First-principles data

aluminum in Fm-3m / DFT (r2SCAN) / V/N: 15.9 A^3/atom [measured: volume = 16.60 Å³/atom (diffraction)]
YNiPb$_{2}$ in Cmcm / DFT-PBEsol / V/N: 23.5 A^3/atom